ordered PtSSe0.75Te0.25 in P3m1, no. 156 by LDA (remark: doubtful: it includes the strain energy of another functional's geometry) => E_form -0.01 eV per atom
CoNi2Si6 in Immm, no. 71, +2% uniaxial strain along [100] by PET-OMat-S (machine-learned potential) => volume per atom 13.1 Å3/atom
Sr2PdO3 in Immm, no. 71, +3.6% biaxial strain in the (001) plane by PET-OMat-S (machine-learned potential) => volume per atom 16.4 Å3/atom; vs measured: unstrained Sr2PdO3 (Immm): volume 15.10 Å³/atom (diffraction)
ordered Sc0.25Ga0.5Al0.25N in P3m1, no. 156, +1.2% biaxial strain in the (0001) plane by r2SCAN => hole effective mass (harmonic mean over directions) 0.719 m₀
Bi2Al2As3Br3, sheet by r2SCAN (remark: doubtful) => ionisation energy 5.42 eV
Al4HfZrC5 in R3m, no. 160 by r2SCAN => N(E) within ~0.4 eV of EF 0.145 states/eV per atom
V2SO6 in P42/mnm, no. 136 by PBE+U => magnetic moment 0.22 μB/atom
As2S3, sheet by HSE06@PBE => computed bandgap 2.85 eV
SrPbTi2O6 in P4/mmm, no. 123, -1% biaxial strain in the (001) plane by PBE => volume per atom 12.2 Å3/atom
Sr4Mn6SO16 in Fmm2, no. 42 by PBE+U => unit-cell parameter a 13.42 Å, unit cell dimension b 13.46 Å, unit cell dimension c 9.525 Å
MgGd2Ge2 in P4/mbm, no. 127 by PBE => unit-cell parameter a 7.348 Å, unit cell dimension c 4.288 Å, mass density 6.944 g/cm^3, average nearest-neighbor distance 2.797 Å, minimum first-shell distance around Ge 2.551 Å, maximum first-shell bond length around germanium 2.551 Å; vs measured: a = 7.29, c = 4.28 Å (X-ray diffraction)
ordered ZnSe0.5Te0.5 in R3m, no. 160, +1% uniaxial strain along [0001] by LDA => E(ε) − E(0) 0.712 meV/atom, uniaxial stress (tension positive) 0.941 GPa
ordered LuGa0.5Al0.5O3 in Cm, no. 8 by MACE-MPA-0 (machine-learned potential) (remark: without LO-TO splitting) => highest Γ-point phonon frequency 756 1/cm
ordered Ga0.5Al0.5N in P3m1, no. 156 by PBE0 => computed minimum direct energy gap 4.718 eV
Ta3Ga2 in P4/mbm by PBE => mass density 13.53 g/cm^3, average nearest-neighbor distance 2.577 Å, unit-cell parameter a 6.904 Å, unit cell dimension c 3.515 Å, mean radius of the first coordination shell around the tantalum site 2.708 Å
Mg2TiGeS6 in R3, no. 146 by PBE => E_form -0.94 eV per atom
VTaSi2 in Immm by PBE (remark: doubtful: it includes the strain energy of another functional's geometry) => E_form -0.24 eV per atom
ordered Hf0.5Ti0.5O2 in Pc, no. 7, +1% biaxial strain in the (001) plane, other dimensions held by PET-OMat-S (machine-learned potential) => E(ε) − E(0) 3.196 meV/atom, direction-averaged in-plane stress σip (positive for tension) 4.545 GPa
Na2TiCl6 in Fm-3m, no. 225 by PET-MAD-S 1.6 (machine-learned potential) => lowest zone-centre optic mode frequency (negative when imaginary) -82.08 1/cm
Li2NiHfS4 in P2/m, no. 10 by PET-OMat-S (machine-learned potential) => volume per atom 17.1 Å3/atom
ordered Ba0.5Sr0.5Au5 in P6/mmm, no. 191 by r2SCAN => computed bandgap 0.00 eV
HfO2 in Pca21, -1% biaxial strain in the (001) plane by PBE => volume per atom 11.1 Å3/atom; vs measured: unstrained HfO2 (P21/c): volume 11.53 Å³/atom (diffraction)
NiS3 in Pmmm by r2SCAN => N(E) within ~0.2 eV of EF 0.464 states/eV per atom
ordered In0.25Ga0.75Se in P3m1, no. 156 by PET-OMat-S+D3(BJ) (machine-learned potential) => elastic tensor component C44 9.60 GPa, isotropic Poisson ratio (VRH) 0.253
ordered MoSe1.5Te0.5 in P3m1, no. 156, -2.4% biaxial strain in the (0001) plane by PBE+D3(BJ) (remark: doubtful) => static dielectric constant 16.7
ordered Ba0.5Sr0.5HfO3 in Fm-3m, no. 225 by LDA (remark: doubtful: the cell's symmetry or starting geometry may have kept it from a lower structure) => electron effective mass 0.45 m₀
ordered In0.5Ga0.5S0.125Se0.875 in P3m1, no. 156, +1.5% biaxial strain in the (0001) plane by rSCAN => computed bandgap 0.66 eV
Au2In3 in C2/m, no. 12 by PBEsol+D3(BJ) (remark: doubtful: it includes the strain energy of another functional's geometry) => E_form -0.07 eV per atom
Ni3Au3Sn2 in P-6m2, no. 187 by MACE-MPA-0 (machine-learned potential) => lowest zone-centre optic mode frequency (negative when imaginary) 34.55 1/cm
BePbF4 in Pnma, no. 62 by LDA => electron effective mass 0.79 m₀
AlTaO4 in Cmc21, on the lattice of ScTaO4 by PBE => average nearest-neighbor distance 1.862 Å
In2AlN2As in Imm2, no. 44 by PBE => N(E) within ~0.2 eV of EF 0.034 states/eV per atom